Computed values

BaP$_4$Te$_2$ (Pnma), conduction electrons by r2SCAN with spin–orbit coupling -> 600 K Seebeck coefficient when doped to 1e+18 carriers per cubic centimeter -568 μV/K, 600 K Seebeck coefficient when doped to 1e+19 carriers per cubic centimeter -374 μV/K, 600 K Seebeck coefficient when doped to 1e+20 carriers per cubic centimeter -204 μV/K, 600 K Seebeck coefficient when doped to 1e+21 carriers per cubic centimeter -94 μV/K
ordered Ba$_{0.25}$Ca$_{0.75}$F$_2$ (Pm$\bar{3}$m), at a temperature of 300 K by r²SCAN -> frequency at 50% cumulative lattice thermal conductivity 60 cm-1, frequency at 90% cumulative lattice thermal conductivity 194 cm-1
sodium peroxydisulfate (Na$_2$S$_2$O$_8$) (P$\bar{1}$), conduction electrons by HSE06 with spin–orbit coupling (remark: The electrons are so heavy that they may hop rather than move in bands, which the calculation assumes) -> 900 K Seebeck coefficient when doped to 1e+18 carriers per cubic centimeter -802 μV/K, 900 K Seebeck coefficient when doped to 1e+19 carriers per cubic centimeter -604 μV/K, 900 K Seebeck coefficient when doped to 1e+20 carriers per cubic centimeter -405 μV/K, 900 K Seebeck coefficient when doped to 1e+21 carriers per cubic centimeter -202 μV/K
Ti$_6$C$_2$N (P4$_2$/mnm) by r²SCAN -> temperature coefficient of resistivity at 300 K 0.44 % per K, electrical resistivity at 77 K 2.0 μΩ-cm, 300 K resistivity of a 8 nm line along the most conductive of the three axes 31 μΩ-cm, electronic mean free path λ at T = 300 K weighted by contribution to the current 4.8 nm, Drude momentum relaxation time at 300 K 13 fs, electronic thermal conductivity κ$_e$ at 300 K estimated using the Wiedemann-Franz law 27 W/mK
Bi$_2$Sr$_4$S (Cmce), conduction electrons by r2SCAN with spin–orbit coupling (remark: The undoped crystal's own electrons and holes change the coefficient by 10 μV/K or more up to 10¹⁸ per cm³ at 900 K, and the second set's often at heavier doping and lower temperature too. Those values hang on the gap, and on giving electrons and holes the same relaxation time. r2SCAN usually makes a gap too narrow. HSE06 gives these bands a gap of 0.62 eV) -> 300 K Seebeck coefficient when doped to 1e+18 carriers per cubic centimeter -232 μV/K, 300 K Seebeck coefficient when doped to 1e+19 carriers per cubic centimeter -86 μV/K, 300 K Seebeck coefficient when doped to 1e+20 carriers per cubic centimeter -46 μV/K
BiTeS (C2/m) by HSE06 with spin–orbit coupling -> Seebeck coefficient at zero doping and 300 K with 1/τ(E) ∝ DOS(E) -50 μV/K, Seebeck coefficient at zero doping and 600 K with 1/τ(E) ∝ DOS(E) -46 μV/K, Seebeck coefficient at zero doping and 900 K with 1/τ(E) ∝ DOS(E) -61 μV/K
silver(I) arsenate (Ag$_3$AsO$_4$) (R3c), conduction electrons by r2SCAN with spin–orbit coupling (remark: The undoped crystal's own electrons and holes change the coefficient by 10 μV/K or more up to 10¹⁹ per cm³ at 600 K and up to 10¹⁹ at 900 K, and the second set's often at heavier doping and lower temperature too. Those values hang on the gap, and on giving electrons and holes the same relaxation time. r2SCAN usually makes a gap too narrow. HSE06 gives these bands a gap of 1.40 eV) -> 300 K Seebeck coefficient when doped to 1e+18 carriers per cubic centimeter -389 μV/K, 300 K Seebeck coefficient when doped to 1e+19 carriers per cubic centimeter -199 μV/K, 300 K Seebeck coefficient when doped to 1e+20 carriers per cubic centimeter -60 μV/K
Bi$_2$CeLi$_3$ (P$\bar{3}$m1), at a temperature of 300 K by r²SCAN -> frequency ω at which the normalized cumulative κ$_L$ of 100 nm grains reaches 50% 47 cm-1, frequency ω at which the normalized cumulative κ$_L$ of 100 nm grains reaches 90% 77 cm-1
ordered SrTe$_{0.25}$S$_{0.75}$ (R$\bar{3}$m), at a temperature of 600 K by r2SCAN+rVV10 -> frequency ω at which the normalized cumulative κ$_L$ of 100 nm grains reaches 50% 68 cm-1, frequency ω at which the normalized cumulative κ$_L$ of 100 nm grains reaches 90% 126 cm-1
Fe$_4$Bi$_2$O$_9$ (Pbam), at a temperature of 300 K by r2SCAN+U -> cubic anharmonicity of the forces at classical thermal amplitudes as a percentage of the harmonic term 17, four-phonon percentage of the total scattering rate of heat-carrying phonons 12, 100 × κ$_C$/(κ$_P$ + κ$_C$) 12
CaCl2-type calcium bromide (Pnnm) by r2SCAN+rVV10 and r2SCAN -> strongest IR peak position 191 cm-1, intensity of the strongest infrared line 193 km/mol, ΣI_IR 533 km/mol, highest polar LO phonon frequency 262 cm-1
NaCs$_2$C$_6$N$_9$ (P6$_3$/m) by r²SCAN (remark: without LO-TO splitting) -> top zone-centre optical mode 2313 cm-1
W$_3$Ti (Immm) by r²SCAN -> temperature coefficient of resistivity at 300 K 0.38 % per K, electrical resistivity at 77 K 1.4 μΩ-cm, 300 K resistivity of a 8 nm line along the most conductive of the three axes 20 μΩ-cm, electronic mean free path λ at T = 300 K weighted by contribution to the current 9.3 nm, Drude momentum relaxation time at 300 K 13 fs, electronic thermal conductivity κ$_e$ at 300 K estimated using the Wiedemann-Franz law 64 W/mK
ThP (Fm-3m) by r²SCAN -> phonon energy ħω below which 50% of the resistivity ρ(77 K) arises 12 meV
molybdenum disulphide (MoS$_2$) (P6$_3$/mmc) by r2SCAN+rVV10 (remark: has imaginary modes; without LO-TO splitting) -> top zone-centre optical mode 474 cm-1; vs expt.: highest zone-centre phonon 470 cm⁻¹ (300 K, infrared reflectivity)
1T-rhodium ditelluride by r2SCAN+rVV10 -> axial strain ε$_a$ (%) at a volume strain of 1% 0.16, percent c-axis strain at 1% volumetric strain 0.69